{"formula": "CsPbTeF7", "sg": "Pmn21, orthorhombic", "xc": "DFT-r2SCAN", "magnetic moment [μB per atom]": 0.00}
{"formula": "Ca3Ni7B2", "sg": "R-3m", "xc": "DFT-r2SCAN", "volume [Å³ per atom]": 13.2, "measured": "volume 13.71 Å³/atom (diffraction)"}
{"formula": "Pb2CuI5", "sg": "P3m1, trigonal", "xc": "DFT-HSE06", "calculated band gap [eV]": 2.00}
{"formula": "Te in a 7 µm thick Si layer doped to 6 × 10¹⁴ cm⁻³", "xc": "drift-diffusion with capture rates from HSE06-corrected PBE levels and PBE couplings", "log10 of the dark current [A/cm²]": -18.6}
{"formula": "sulfur-bridged silicon dimer with H3C– (left) and –OCH3 (right) terminations at a strain of +0.5%", "xc": "VASP (PBE, half hole)", "Si 2p shift of the left atom [eV]": 0.67}
{"formula": "Cs7Li2Si2O8", "sg": "P-1", "case": "(100) surface", "xc": "DFT-PBE", "surface energy [J/m²]": 0.04}
{"formula": "WSe2, doped with 10^17.1 cm⁻³ Nb, grown at 1000 °C with anion share 0.3 and 10^−3.5 bar of hydrogen, annealed at 425 °C", "xc": "Our DFT code (r2SCAN)", "remark": "an upper limit", "log10 of the compensating charge per cm³": 12}
{"formula": "ordered CeNBr0.5Cl0.5", "sg": "P4mm, tetragonal", "xc": "DFT-HSE06", "calculated least direct gap [eV]": 2.79, "density [g/cm³]": 5.48}
{"formula": "(110) YSbS surface", "sg": "I4/mmm, tetragonal", "xc": "r2SCAN+rVV10", "surface energy [J/m²]": 0.55}
{"formula": "alpha-LaB3O6", "xc": "DFT-r2SCAN", "formation energy [eV per atom]": -2.98}
{"formula": "Rh2Cu", "sg": "P-3m1, trigonal", "xc": "DFT-PBEsol", "formation energy [eV per atom]": 0.03}
{"formula": "AuAl2 (C1) at Al richness 0.9", "xc": "VASP (PBEsol)", "share of {100} facets [%]": 2.76, "share of the leading facets [%]": 50.1, "spread of the work function [meV]": 198, "mean surface stress [N/m]": 0.222}
{"formula": "Zn2B3O6", "sg": "I-43m, cubic", "xc": "DFT-r2SCAN", "calculated band gap [eV]": 4.27}
{"formula": "Ir6BeSn5B", "sg": "P-62m, hexagonal", "xc": "DFT-r2SCAN", "formation energy [eV per atom]": -0.35}
{"formula": "orthorhombic YF3", "sg": "Pnma, orthorhombic", "xc": "DFT-r2SCAN", "hole self-trapping energy [eV]": 1.56, "depth of the self-trapped hole's level [eV]": 4.21}
{"formula": "RbLiO", "sg": "P4/nmm, tetragonal", "xc": "r2SCAN+rVV10", "magnetic moment [μB per atom]": 0.00}